Computed values

Q: What does GGA-PBEsol give for rhombohedral InGaAl₂N₄ (space group R3̄m, No. 166) (at 20 GPa)?
A: The lowest zone-center optical phonon frequency (negative if imaginary) is 122.8 1/cm, the orientation-averaged phonon thermal conductivity at 300 K is 22.55 W/(m·K), the lattice contribution to the thermal conductivity normal to the c axis at 300 K is 25.50 W/(m·K), the c-axis component of the lattice thermal conductivity tensor at 300 K is 16.65 W/(m·K) and the average lattice thermal conductivity of the isotopically pure crystal at 300 K is 22.73 W/(m·K).

Q: What does PET-OMat-S (machine-learned potential) give for rhombohedral Ba₂PdSe (space group R3̄m, No. 166)?
A: The lowest zone-center optical phonon frequency (negative if imaginary) is 63.02 1/cm, the orientation-averaged phonon thermal conductivity at 300 K is 2.396 W/(m·K), the lattice contribution to the thermal conductivity normal to the c axis at 300 K is 2.296 W/(m·K), the c-axis component of the lattice thermal conductivity tensor at 300 K is 2.595 W/(m·K) and the average lattice thermal conductivity of the isotopically pure crystal at 300 K is 2.429 W/(m·K).

Q: What does r²SCAN give for orthorhombic CsRbK₂Zn₂O₄ (space group Amm2, No. 38)?
A: The volumetric mass density is 3.588 g/cm3, the mean nearest-neighbour distance is 2.164 Å, the a-axis lattice constant is 5.784 Å, the unit-cell edge length b is 5.806 Å, the lattice parameter c is 13.54 Å and the average distance from Rb to its 5 nearest neighbors is 2.898 Å.

Task: estimate the r²SCAN result for trigonal SrMgAg₂In₂ (space group P3̄m1, No. 164) (remark: without LO-TO splitting).
Answer: highest phonon wavenumber at q = 0 (without LO–TO splitting) 186 1/cm

Task: estimate the rVV10 result for rhombohedral BaBi₂Se₄ (space group R3̄m, No. 166).
Answer: K0 39 GPa

Task: estimate the r2SCAN+rVV10 result for NaPbSb (space group P4/nmm).
Answer: electronic density of states near the Fermi level (within about 0.2 eV) 0.154 states/eV per atom

Task: estimate the r²SCAN result for Cu2MnGeS2Te2 (space group Fmm2).
Answer: net spin moment 0.62 μB per atom

Q: What does PET-OMat-S (machine-learned potential) give for orthorhombic TaPt₂ (space group Immm, No. 71)?
A: The atomic volume is 16.1 A^3/atom.
Measurements on TaPt2 (Cmcm) find a volume of 15.90 Å³/atom (diffraction).

Q: What does PET-MAD-S 1.6 (machine-learned potential) give for orthorhombic BaYCuSe₃ (space group Cmcm, No. 63) (-1% biaxial strain in the (001) plane)?
A: The atomic volume is 25.6 A^3/atom.

Q: What does GGA-PBEsol give for hexagonal Y₃AuAl₃Si₂ (space group P6̄2m, No. 189)?
A: The atomic volume is 19.3 A^3/atom.

Q: What does MGGAC give for monoclinic FrRbKH₃ (space group C2/m, No. 12)?
A: The orientationally averaged effective hole mass (harmonic average) is 1.002 m_0.

Task: estimate the GGA-PBEsol result for trigonal InAl₂PAs₂ (space group P3m1, No. 156).
Answer: K0 70 GPa

Q: What does GGA-PBEsol give for GaAl2P2As (space group P3m1)?
A: The atomic volume is 21.1 A^3/atom.

Task: estimate the PET-OMat-S (machine-learned potential) result for tetragonal CaNiPb (space group P4/nmm, No. 129).
Answer: stiffness matrix element C11 88.34 GPa, stiffness matrix element C12 18.01 GPa, stiffness matrix element C13 30.97 GPa, stiffness matrix element C33 77.06 GPa and stiffness matrix element C44 -6.55 GPa

Task: estimate the r²SCAN result for Ba3SrN4Cl2 (space group P1).
Answer: electronic density of states near the Fermi level (within about 0.4 eV) 0.398 states/eV per atom, highest zone-center phonon frequency of the computed cell 1286 1/cm and formation energy referenced to the C2/c phases of Sr₂N₂Cl and Ba₂N₂Cl 7.582 meV atom⁻¹

Q: What does rSCAN give for Zr3Pd (space group Pm-3n)?
A: The electronic density of states near the Fermi level (within about 0.2 eV) is 1.173 states/eV per atom.